At the hybrid DFT (HSE06) level, monoclinic BaNb2O6 in No. 12 (remark: without LO-TO splitting) shows a highest zone-center phonon frequency of 875 cm⁻¹. According to PET-OMat-S (machine-learned potential), orthorhombic Sr2IrRhN2 in No. 47 (remark: without LO-TO splitting) has a highest zone-center phonon frequency of 837 cm⁻¹. According to DFT (PBEsol), trigonal Hg2Cd4SeTe5 in No. 156 (at the lattice parameters of Hg2Zn4SeTe5) (remark: without LO-TO splitting) has a highest zone-center phonon frequency of 219 cm⁻¹. According to hybrid DFT (HSE06), tetragonal Zn4LaCd in No. 123 (remark: without LO-TO splitting) has a highest zone-center phonon frequency of 143 cm⁻¹. According to DFT (r2SCAN), tetragonal Ti2TaIn in No. 123 (remark: without LO-TO splitting) has a highest zone-center phonon frequency of 254 cm⁻¹. At the DFT (PBEsol) level, Hf2ZrTiO8 in Cmm2 (-1.2% biaxial strain in the (001) plane) (remark: without LO-TO splitting) shows a highest zone-center phonon frequency of 809 cm⁻¹. At the DFT (PBEsol) level, rhombohedral SrRuZnH6 in No. 160 (at the lattice parameters of SrRuCdH6) (remark: without LO-TO splitting) shows a highest zone-center phonon frequency of 1869 cm⁻¹. At the PET-OMAD-S (machine-learned potential) level, trigonal BaBeSbH in No. 156 (remark: without LO-TO splitting) shows a highest zone-center phonon frequency of 1465 cm⁻¹. According to DFT (r2SCAN), monoclinic Rb2HfBr4I2 in No. 12 (uniaxially strained by +2.4% along [010], zero transverse strain) (remark: without LO-TO splitting) has a highest zone-center phonon frequency of 193 cm⁻¹. At the GFN1-xTB (tight binding) level, InGa4AlN6 in P3m1 (remark: without LO-TO splitting) shows a highest zone-center phonon frequency of 529 cm⁻¹. According to DFT (PBEsol), cubic NiAlGe in No. 216 (uniaxially strained by +2.4% along [110], zero transverse strain) (remark: without LO-TO splitting) has a highest zone-center phonon frequency of 285 cm⁻¹. According to r2SCAN+D3(BJ), trigonal ZrSn2S2Se4 in No. 156 (uniaxially strained by +2.4% along [0001], zero transverse strain) (remark: without LO-TO splitting) has a highest zone-center phonon frequency of 324 cm⁻¹. At the DFT (PBEsol) level, rhombohedral HgHfN2 in No. 166 (remark: without LO-TO splitting) shows a highest zone-center phonon frequency of 748 cm⁻¹. At the DFT (r2SCAN) level, monoclinic YBS3 in No. 12 (remark: without LO-TO splitting) shows a highest zone-center phonon frequency of 680 cm⁻¹. At the DFT (PBEsol) level, cubic MgNiCuZn in No. 216 (at 7.5 GPa) (remark: without LO-TO splitting) shows a highest zone-center phonon frequency of 341 cm⁻¹. At the DFT (PBEsol) level, FrCsTiCl6 in F-43m (remark: without LO-TO splitting) shows a highest zone-center phonon frequency of 325 cm⁻¹. At the DFT (r2SCAN) level, In2Al2PAs3 in R3m (+2.25% shear strain between [1-100] and [11-20]) (remark: without LO-TO splitting) shows a highest zone-center phonon frequency of 373 cm⁻¹. At the DFT (PBEsol) level, tetragonal NbZn2Ga in No. 123 (uniaxially strained by -2.25% along [100], zero transverse strain) (remark: without LO-TO splitting) shows a highest zone-center phonon frequency of 269 cm⁻¹. At the DFT (r2SCAN) level, monoclinic CaHfF6 in No. 12 (remark: without LO-TO splitting) shows a highest zone-center phonon frequency of 641 cm⁻¹. At the vdW-DF-C09 level, hexagonal Hf3N in No. 182 (remark: without LO-TO splitting) shows a highest zone-center phonon frequency of 523 cm⁻¹. According to DFT (r2SCAN), orthorhombic Mg3Ir2Cu in No. 65 (remark: without LO-TO splitting) has a highest zone-center phonon frequency of 362 cm⁻¹. According to PET-OMAD-S (machine-learned potential), SnHfSi2O8 in C2/m (remark: without LO-TO splitting) has a highest zone-center phonon frequency of 841 cm⁻¹. According to DFT (r2SCAN), triclinic KSnS3 in No. 2 (biaxially strained by -4.5% in the (001) plane) (remark: without LO-TO splitting) has a highest zone-center phonon frequency of 478 cm⁻¹. At the DFT (r2SCAN) level, tetragonal ordered Zr4Al0.5In0.5 in No. 83 (remark: without LO-TO splitting) shows a highest zone-center phonon frequency of 282 cm⁻¹. According to DFT (PBEsol), hexagonal HfNi6Ge in No. 187 (remark: without LO-TO splitting) has a highest zone-center phonon frequency of 275 cm⁻¹. According to DFT (r2SCAN), triclinic Ra3Sr3S2O4 in No. 2 (remark: without LO-TO splitting) has a highest zone-center phonon frequency of 369 cm⁻¹. At the DFT (r2SCAN) level, tetragonal GaAl4N2P3 in No. 119 (biaxially strained by -1.2% in the (001) plane) (remark: without LO-TO splitting) shows a highest zone-center phonon frequency of 628 cm⁻¹. According to DFT (PBEsol), orthorhombic SiC in No. 44 (biaxially strained by +3% in the (001) plane) (remark: without LO-TO splitting) has a highest zone-center phonon frequency of 844 cm⁻¹. In experiments on unstrained SiC (3-layer polytype, F-43m), the highest zone-centre phonon is 795 cm⁻¹ (Raman). According to DFT (PBEsol), cubic PtSTe in No. 216 (remark: without LO-TO splitting) has a highest zone-center phonon frequency of 320 cm⁻¹. At the HISS level, rhombohedral Hf2Ti3Ir in No. 166 (remark: without LO-TO splitting) shows a highest zone-center phonon frequency of 379 cm⁻¹. According to PET-MAD-S 1.6 (machine-learned potential), monoclinic ordered SnPtS3.5Te0.5 in No. 8 ([001]–[010] shear strain: +3.6%) (remark: without LO-TO splitting) has a highest zone-center phonon frequency of 327 cm⁻¹. According to hybrid DFT (HSE06), CrNi4 in I4/m (on the lattice of MoNi4) (remark: without LO-TO splitting) has a highest zone-center phonon frequency of 248 cm⁻¹.